First-principles data

## Au2ScSi [Cmcm]
DFT-PBEsol results
cell parameter a: 3.990 Å
length of lattice vector b: 9.912 Å
lattice parameter c: 6.943 Å
volumetric mass density: 11.30 g/cm^3
average nearest-neighbor distance: 2.595 Å
closest atom–atom distance: 2.519 Å

## Zn2CaSi2 [I4/mmm], As_Si, substitution level 1/10
DFT-r2SCAN results
cell parameter a: 4.206 Å
lattice parameter c: 10.25 Å
average distance from the dopant site to its 5 nearest neighbors: 2.606 Å
relative change in volume per atom: 1.430 %

## arsenic triselenide (As2Se3) [C2/m]
rev-vdW-DF2 results
cell parameter a: 13.44 Å
length of lattice vector b: 3.780 Å
lattice parameter c: 9.403 Å
measured: a = 13.37, b = 3.73, c = 9.31 Å (powder, diffraction, on the paper's own axes)

## NbNi2 [Fd-3m], Hf substituting for Nb, 1 in 8
DFT-PBEsol results
cell parameter a: 6.720 Å
average distance from the dopant site to its 16 nearest neighbors: 2.837 Å
relative change in volume per atom: 0.846 %

## LuF3 [Pm-3m]
DFT-PBEsol results
cell parameter a: 4.266 Å
volumetric mass density: 4.961 g/cm^3
average nearest-neighbor distance: 2.133 Å
mean nearest-neighbour (NN) distance of lutetium for a coordination number of 6: 2.133 Å
measured: LuF3 (Pnma): density 8.44 g/cm³

## GaMo2B [P63/mmc]
DFT-r2SCAN results
cell parameter a: 3.141 Å
lattice parameter c: 12.70 Å

## Ga3Zn4CuLa2 [P2]
DFT-r2SCAN results
cell parameter a: 6.074 Å
length of lattice vector b: 10.43 Å
lattice parameter c: 9.565 Å

## Ru3P2 [P-3m1]
DFT-r2SCAN results
cell parameter a: 3.791 Å
lattice parameter c: 5.528 Å